Computed values

Crystal  Space group  Case  Functional  Remark  Result  observed
MoWS3Se  P3m1  +2.4% biaxial strain parallel to (0001)  LAK  -  hole effective mass (harmonic mean over directions) 0.633 m0  -
B2Te3  R-3c  -  GLLB-SC  -  m_e* 0.24 m0  -
Ge2Ga2O5  P-3m1  pressure: 1.5 GPa  DFT-LDA  -  m_e* 0.95 m0  -
In2GeHfO7  Cm  -  DFT (PBEsol)  doubtful  hole effective mass (harmonic mean over directions) 4.059 m0  -
PdPtS4  P21/c  -  DFT-LDA  doubtful: it includes the strain energy of another functional's geometry  formation enthalpy -0.42 eV per atom  -
NaInGeS4  P63  -  PET-OMAD-S (machine-learned potential)  -  volume per atom 28.7 Å3/atom  -
Hf2SrPbO6  Fm-3m  -  SevenNet-0 (machine-learned potential)  -  G_H 88.77 GPa; Hill Young's modulus E_H 226.2 GPa; C11 324.1 GPa; C12 88.33 GPa; C44 73.32 GPa; Poisson's ratio (Hill) 0.274  -
ZrTiSr2O6  P4/mmm  in the Ca2TiZrO6 lattice  DFT (PBEsol)  doubtful  hole effective mass (harmonic mean over directions) 1.248 m0  -
Hg5SSe2Te2  Imm2  -  Stillinger-Weber (force field)  -  volume per atom 29.6 Å3/atom  -
BiCuSCl2  Cmcm  -  r2SCAN+D3(BJ)  -  computed min. direct gap 0.804 eV  band gap = 1.25 eV (orthorhombic Cmcm, powder, UV-vis-NIR diffuse reflectance)
α-cristobalite SiO2  P41212  +3.38% shear strain between [110] and [001]  DFT-LDA  -  hole effective mass (harmonic mean over directions) 1.728 m0  -
Hf3GeO8  P-43m  -  DFT (PBE)  -  ε_s 21.2  -